rutile-type CaBr2 (P42/mnm): calculated and measured properties

Melting point
- experiment: 1015 K (CRC Handbook value)
- calculated, DFT (r2SCAN): 909.9 K